DFT results

Crystal  Space group  expt.  Functional  Magnetic moment [μ_B/atom]
Fe-Ni-Rh compound Fe₂NiRh  I4/mmm, No. 139  -  r²SCAN  1.97
AmBrF  P4/nmm, No. 129  -  r²SCAN  0.00
PaPu6O12  R-3  -  r²SCAN+U  1.53
FeCr3(PO4)6  P1  -  r²SCAN+U  0.24
InPuVCl₆ (indium plutonium vanadium chloride)  P3̄1c, No. 163  -  r²SCAN+U+rVV10  0.00
Ba₃RuO₆ (barium ruthenium oxide)  P2₁/c, No. 14  -  r²SCAN  0.00
Yb₂Te₅O₁₃  P1̄, No. 2  -  r²SCAN+rVV10  0.00
SrFeOSe  Cmc2₁, No. 36  -  r²SCAN  0.00
Mg-Mn-Zn compound MgMnZn₄  F4̄3m, No. 216  -  r²SCAN  0.00
CaPa₂MoO₈ (calcium protactinium molybdenum oxide)  Cmmm, No. 65  -  r²SCAN  0.17
Sc-Hf-Zr compound Sc₂HfZr₄  R3m, No. 160  -  r²SCAN  0.04
Ba₂GaSi (barium gallium silicide)  Amm2, No. 38  -  r²SCAN  0.15
Y2Fe3Al  R-3m  -  r²SCAN  0.00
Y-Co-Ga compound YCo₂Ga₂  I4/mmm, No. 139  -  r²SCAN  0.00
Cu₃RhF₈ (copper rhodium fluoride)  C222, No. 21  -  r²SCAN  0.17
FeGa₂F₉ (iron gallium fluoride)  P3̄m1, No. 164  -  r²SCAN+U  0.00
Fe₂CoSi (iron cobalt silicide)  P4mm, No. 99  Fe2CoSi (F-43m): saturation moment per atom 1.3 μB (polycrystal, 1.8 K, SQUID magnetometry)  r²SCAN  0.00
KSr₃RhO₆ (potassium strontium rhodium oxide)  R3̄c, No. 167  -  r²SCAN  0.00
Ti-Ni-Zn compound TiNi₁₅Zn₄  P4/mmm, No. 123  -  r²SCAN  0.29
CaMn₆Ge₆ (calcium manganese germanide)  Immm, No. 71  -  r²SCAN  0.00
Ti2V2O7  P1  -  r²SCAN+U  0.36
AgCu2PdCl6  R-3  -  r²SCAN+rVV10  0.10
AgCrTiS4  P2/m  -  r²SCAN  0.00
Rb3Na2ZnF9  P-3m1  -  r²SCAN  0.13
La₂CoO₅ (lanthanum cobalt oxide)  P1, No. 1  -  r²SCAN+U  0.00
V2O2F3  Cc  -  r²SCAN+U  0.00
Fe-Rh-Pt compound FeRh₄Pt  P4/mmm, No. 123  -  r²SCAN  0.00
Co-Ni-Rh compound CoNi₉Rh₂  P4/mmm, No. 123  -  r²SCAN  0.92
AmVS₃ (americium vanadium sulfide)  Pnma, No. 62  -  r²SCAN  1.60
Ce₃SbSe₂  P3̄m1, No. 164  -  r²SCAN+rVV10  0.58
Y-Ti-Bi compound Y₆TiBi₂  P6̄2m, No. 189  -  r²SCAN+rVV10  0.05
Cs-Pt-Ga compound CsPtGa  Cmme, No. 67  -  r²SCAN+rVV10  0.07